* orthorhombic La2Ti2O7 in Cmc21, no. 36, uniaxially strained by -2.4% along [010]: WC electron effective mass 1.36 m_e
* Mg5S2Se2Te in Imm2, no. 44: SevenNet-l3i5 (machine-learned potential) volume 26.5 Å³/atom
* Rb6BiAs in P4/mmm, no. 123: DFT-PBEsol formation energy -0.28 eV/atom
* ordered Mg0.5Cd0.5Te in P-4m2, no. 115, uniaxially strained by -0.8% along [001]: PET-OMat-S (machine-learned potential) (remark: without LO-TO splitting) highest zone-center phonon 245 cm-1
* NiI3O9 in P3, no. 143: DFT (r2SCAN) magnetic moment 0.07 μB/atom
* Ti7SiC8 in P3m1, no. 156: rev-vdW-DF2 density 4.042 g/cm³, mean distance to the nearest neighbour 1.909 Å, lattice constant a 2.989 Å, lattice constant c 24.39 Å, mean distance from the Ti site to its first shell of neighbours 2.004 Å
* Fe in Fm-3m, no. 225: DFT-PBEsol density of states within about 0.2 eV of the Fermi level 1.617 states/eV per atom, mean Fermi velocity 3.797 10⁵ m/s, spin polarisation near the Fermi level -7.41 %
* GaAlNAs in P3m1, +4.5% uniaxial strain along [1-100], other dimensions held: rev-vdW-DF2 theoretical band gap 0.00 eV
* cubic Mn3Ga in Fm-3m, spins alternating (110) planes: DFT-PBEsol density 8.519 g/cm³, mean distance to the nearest neighbour 2.448 Å [experimental value: Mn3Ga (tetragonal, I4/mmm): density = 7184 kg/m³ (300 K, from X-ray cell)]
* Pb2SSe, sheet: DFT-PBEsol (remark: doubtful) electron affinity 3.06 eV
* Li2MnSiO4 in Fmm2, no. 42, +0.5% (100) biaxial strain: DFT-PBE largest spin moment on one atom 4.747 μB
* TiNbMo2 in Imm2, no. 44, (001) plane strained biaxially by -2.25%, remaining dimensions unchanged: DFT-PBE mean distance to the nearest neighbour 2.685 Å, shortest distance from Ti to its first shell of neighbours 2.688 Å, longest distance from Ti to its first shell of neighbours 3.158 Å
* tetragonal CsPb2Cl5 in I4/mcm, no. 140, 1 GPa: DFT-PBEsol lattice constant a 7.948 Å, lattice constant c 14.18 Å, density 5.374 g/cm³, mean distance to the nearest neighbour 2.886 Å, shortest distance from Pb to its first shell of neighbours 2.773 Å, longest distance from Pb to its first shell of neighbours 3.097 Å [experimental value: CsPb2Cl5 (I4/mcm) at ambient pressure: a = 8.13, c = 14.767 Å (powder XRD)]
* Ga4N3P in P-6m2, no. 187: HSE06@PBE theoretical band gap 0.92 eV
* fcc Ni: DFT (r2SCAN) density of states within about 0.2 eV of the Fermi level 1.431 states/eV per atom, mean Fermi velocity 3.194 10⁵ m/s, spin polarisation near the Fermi level -80.20 %, largest spin moment on one atom 0.774 μB [experimental value: ordered moment = 0.6 μB (for Ni, reduced to saturation at 0 K)]
* GeSiSb2 in R3m: PBE+D3(BJ) theoretical band gap 0.00 eV